DFT results

At the PBE level, rock salt MgO (at 5 GPa) (remark: without LO-TO splitting) shows a highest phonon wavenumber at q = 0 (without LO–TO splitting) of 401 cm^-1. In the lab, MgO (rocksalt, Fm-3m) at ambient pressure shows a highest zone-centre phonon of 396.5 cm⁻¹ (single crystal, 295 K, infrared reflectance).
According to r²SCAN+rVV10, Sb2STe2 [R3m, rhombohedral] (-0.5% biaxial strain in the (0001) plane) has a calculated lowest direct bandgap of 0.529 eV.
According to PBE+D3(BJ), antifluorite Na2Te (+2.4% uniaxial strain along [111]) has a volume of 31.4 Å³ per atom. As measured, unstrained Na2Te (Fm-3m) has a volume of 32.42 Å³/atom (diffraction).
According to RPBE, Pt [Im-3m, cubic] has a density of states N(E) averaged over approximately EF ± 0.2 eV of 0.953 states/eV per atom.
According to PBE+D3(BJ), ordered Ba0.5Ca0.5Al4 [Cmmm, orthorhombic] has a density of states N(E) averaged over approximately EF ± 0.2 eV of 0.261 states/eV per atom.
According to LDA, GaBN2 [Pmm2] (at 4.5 GPa) has a volume of 10.0 Å³ per atom.
According to r2SCAN, Cs2ZrBr3I3 [R3m, rhombohedral] (+2% biaxial strain in the (0001) plane) has a volume of 43.3 Å³ per atom.
At the MACE-MPA-0 (machine-learned potential) level, SnZrS2 [R-3m, rhombohedral] (at 0.5 GPa) shows a volume of 22.5 Å³ per atom.
According to HSE06@PBE, ordered Si0.5Ge0.5 [Pm, monoclinic] (+2% biaxial strain in the (001) plane) has a calculated lowest direct bandgap of 0.565 eV.
According to LDA, KAlTi2O6 [Amm2, orthorhombic] (on the lattice of KAlZr2O6) (remark: doubtful) has a directionally averaged hole effective mass (harmonic mean) of 1.900 m0.
According to PBE, ordered W0.5Mo0.5N [P-6m2, hexagonal] (+2% biaxial strain in the (0001) plane) has a min. optical phonon freq. at Γ (imag. as negative) of 96.33 cm^-1.
According to PBE, Au2In [Amm2] (+3% biaxial strain in the (001) plane) has a volume of 20.2 Å³ per atom.
At the HSE06 level, InAl2F9 [P4/mmm] shows a calculated lowest direct bandgap of 7.649 eV.
At the PBE level, CeAsO [P4/nmm] shows an enthalpy of formation of -2.12 eV per atom.
According to PBE+D3(BJ), Sn3GeSe8 [P-3m1] has a cell length a of 7.569 Å, a lattice constant c of 5.967 Å, a calculated density of 5.949 g/cm3 and an average nearest-neighbor distance of 2.655 Å.
According to PET-OMat-S (machine-learned potential), LiFeS2 [C2/m, monoclinic] (+1.5% biaxial strain in the (001) plane) has an elastic strain energy of 4.102 meV atom⁻¹ and an average in-plane stress (σxx + σyy)/2 (tensile > 0) of 2.953 GPa.